{"compound": "Zr2AlAsTe2", "space_group": "P-4m2", "system": "Ge substituting for As, 12.5% Ge", "method": "PBE+D3(BJ)", "length of lattice vector a [Å]": 3.828, "lattice constant c [Å]": 8.645, "mean dopant–neighbour distance over the 8 closest atoms [Å]": 2.784, "volumetric strain based on volume per atom [%]": 0.010}
{"compound": "zirconium diselenide", "space_group": "P-3m1", "system": "zirconium-site indium (In(Zr)), under +1% of biaxial strain in the (0001) plane, 25% In", "method": "PBE+D3(BJ)", "length of lattice vector a [Å]": 3.776, "lattice constant c [Å]": 5.945, "mean dopant–neighbour distance over the 6 closest atoms [Å]": 2.761, "volumetric strain based on volume per atom [%]": -1.126}
{"compound": "Ge₅Sn₃", "space_group": "P3m1", "system": "tin-site thallium (Tl(Sn)) (site 1 of 3), 1 in 12", "method": "DFT-PBEsol", "length of lattice vector a [Å]": 4.239, "lattice constant c [Å]": 13.95, "mean dopant–neighbour distance over the 4 closest atoms [Å]": 2.626, "volumetric strain based on volume per atom [%]": 0.064}
{"compound": "CoRh", "space_group": "R-3m", "method": "DFT-PBEsol", "length of lattice vector a [Å]": 2.603, "lattice constant c [Å]": 12.50}
{"compound": "InAl3AsBi3", "space_group": "Cm", "method": "DFT-PBEsol", "length of lattice vector a [Å]": 14.66, "lattice parameter b [Å]": 4.429, "lattice constant c [Å]": 7.689, "density [g/cm3]": 6.063, "avg. NN distance rNN [Å]": 2.637, "angle between the a and c axes of the conventional cell [°]": 100.0}
{"compound": "Co₄Fe", "space_group": "C2/m", "method": "DFT-PBEsol", "length of lattice vector a [Å]": 8.142, "lattice parameter b [Å]": 2.463, "lattice constant c [Å]": 6.032, "density [g/cm3]": 9.176, "avg. NN distance rNN [Å]": 2.432, "angle between the a and c axes of the conventional cell [°]": 119.3}
{"compound": "TaW₄Y", "space_group": "F-43m", "system": "tantalum-site molybdenum (Mo(Ta)), 1 in 4", "method": "DFT-PBEsol", "length of lattice vector a [Å]": 7.574, "mean dopant–neighbour distance over the 16 closest atoms [Å]": 3.171, "volumetric strain based on volume per atom [%]": -0.376}
{"compound": "AlInN2", "space_group": "Cm", "system": "As substituting for N (site 4 of 4), 1 in 16", "method": "DFT-PBE", "length of lattice vector a [Å]": 12.46, "lattice parameter b [Å]": 3.369, "lattice constant c [Å]": 5.908, "mean dopant–neighbour distance over the 4 closest atoms [Å]": 2.405, "volumetric strain based on volume per atom [%]": 4.597}
{"compound": "zinc telluride", "system": "zinc-site silver (Ag(Zn)), 1 in 16", "method": "DFT-PBEsol", "length of lattice vector a [Å]": 6.063, "mean dopant–neighbour distance over the 4 closest atoms [Å]": 2.694, "volumetric strain based on volume per atom [%]": 0.280}
{"compound": "Ge₄SSe₃", "space_group": "Pm", "method": "r2SCAN+rVV10", "length of lattice vector a [Å]": 4.520, "lattice parameter b [Å]": 3.755, "lattice constant c [Å]": 10.87, "angle between the a and c axes of the conventional cell [°]": 90.32}
{"compound": "Cs2SiSe3", "space_group": "C2/m", "system": "Al substituting for Si, 25% Al", "method": "DFT-PBEsol", "length of lattice vector a [Å]": 14.16, "lattice parameter b [Å]": 7.307, "lattice constant c [Å]": 10.28, "mean dopant–neighbour distance over the 4 closest atoms [Å]": 2.396, "volumetric strain based on volume per atom [%]": 0.678}
{"compound": "CSi₇", "space_group": "R3m", "method": "DFT-PBEsol", "length of lattice vector a [Å]": 3.659, "lattice constant c [Å]": 36.41}
{"compound": "Ge₂Sb₄Se₃Te₅", "space_group": "Pm", "system": "antimony-site tin (Sn(Sb)) (site 4 of 4), 1 in 8", "method": "rev-vdW-DF2", "length of lattice vector a [Å]": 7.231, "lattice parameter b [Å]": 4.156, "lattice constant c [Å]": 13.75, "mean dopant–neighbour distance over the 6 closest atoms [Å]": 3.030, "volumetric strain based on volume per atom [%]": -0.690}
{"compound": "MoO₆W", "space_group": "P4mm", "system": "tungsten-site tantalum (Ta(W)), 1 in 4", "method": "DFT-PBE", "length of lattice vector a [Å]": 5.358, "lattice constant c [Å]": 4.057, "mean dopant–neighbour distance over the 5 closest atoms [Å]": 1.948, "volumetric strain based on volume per atom [%]": 0.820}
{"compound": "Sr2HfRuO6", "space_group": "P4/mmm", "method": "DFT-PBE", "length of lattice vector a [Å]": 5.722, "lattice constant c [Å]": 4.057, "density [g/cm3]": 6.886, "avg. NN distance rNN [Å]": 2.176, "mean separation ⟨d⟩ between strontium and its 12 closest neighbors [Å]": 2.864}
{"compound": "palladium silicide", "space_group": "I4/mmm", "system": "under +1.5% of biaxial strain in the (001) plane", "method": "DFT-PBEsol", "length of lattice vector a [Å]": 4.062, "lattice constant c [Å]": 5.534}
{"compound": "CaF2-type cobalt disilicide", "experiment": "a = 5.365 Å, density = 4.954 g/cm³ (cubic)", "method": "DFT-PBE", "length of lattice vector a [Å]": 5.360, "density [g/cm3]": 4.965, "avg. NN distance rNN [Å]": 2.321, "minimum interatomic distance [Å]": 2.321}
{"compound": "Ga2Al2As3Sb", "space_group": "R3m", "method": "DFT-PBEsol", "length of lattice vector a [Å]": 4.091, "lattice constant c [Å]": 40.15, "density [g/cm3]": 4.621, "avg. NN distance rNN [Å]": 2.476, "minimum interatomic distance [Å]": 2.441}
{"compound": "GeN₄Si₂", "space_group": "Pm", "system": "nitrogen-site selenium (Se(N)) (site 6 of 8), 1 in 16", "method": "DFT-PBEsol", "length of lattice vector a [Å]": 8.105, "lattice parameter b [Å]": 3.024, "lattice constant c [Å]": 7.762, "mean dopant–neighbour distance over the 3 closest atoms [Å]": 2.289, "volumetric strain based on volume per atom [%]": 5.211}
{"compound": "diindium tritelluride", "space_group": "R-3m", "experiment": "a = 4.27, c = 29.65 Å (tetradymite type, high-pressure phase); In2Te3 (sphalerite, F-43m): density = 5.8 g/cm³ (high-temperature form)", "method": "PBE+D3(BJ)", "length of lattice vector a [Å]": 4.272, "lattice constant c [Å]": 28.19, "density [g/cm3]": 6.848, "avg. NN distance rNN [Å]": 2.942, "average layer spacing d_avg [Å]": 9.396}
{"compound": "TiTaSi4", "space_group": "P2/c", "system": "Zr substituting for Ti, 25% Zr", "method": "DFT-PBEsol", "length of lattice vector a [Å]": 4.797, "lattice parameter b [Å]": 8.608, "lattice constant c [Å]": 4.800, "mean dopant–neighbour distance over the 10 closest atoms [Å]": 2.725, "volumetric strain based on volume per atom [%]": 2.143}
{"compound": "GeSi4", "space_group": "Imma", "method": "DFT-PBE", "length of lattice vector a [Å]": 3.902, "lattice parameter b [Å]": 3.902, "lattice constant c [Å]": 27.59}
{"compound": "Ge₇Sn", "space_group": "P3m1", "method": "DFT-PBEsol", "length of lattice vector a [Å]": 4.091, "lattice constant c [Å]": 13.45}
{"compound": "AsIn₃P₂", "space_group": "P3m1", "method": "DFT-PBE", "length of lattice vector a [Å]": 4.269, "lattice constant c [Å]": 10.46}